First-principles data

| Formula | Space group | System | Theory | Computed minimum direct band gap [eV] | experiment |
|---|---|---|---|---|---|
| ordered Sn₀.₂₅Ge₀.₇₅C | #156 | - | HSE06@PBE | 3.158 | - |
| beta-silicon nitride | #176 | - | GLLB-SC | 7.445 | Si3N4 (Fd-3m): band gap = 5.05 eV |
| ordered Sn₀.₅Si₀.₅Se₂ | #5 | (001) plane strained biaxially by -0.5% | HSE06@PBE | 1.798 | - |
| ordered In₀.₅Ga₀.₅S | - | 2D form, uniaxial ε = +0.5% along the shortest lattice translation | PBE | 1.949 | - |
| AlBN₂ | #156 | - | GW (G0W0@PBE) | 6.332 | - |
| AlAsS₂Se₂ | #81 | uniaxial strain ε = +2% along [110] | PBE+D3(BJ) | 1.198 | - |
| arsenic pentafluoride | #87 | (001) in-plane biaxial strain of +1.6%, no out-of-plane cell relaxation | PBE0@PBE | 6.965 | - |
| ordered Hf₀.₅Zr₀.₅O₂ | #59 | (001) plane strained biaxially by -1.6% | HSE06@PBE | 6.366 | - |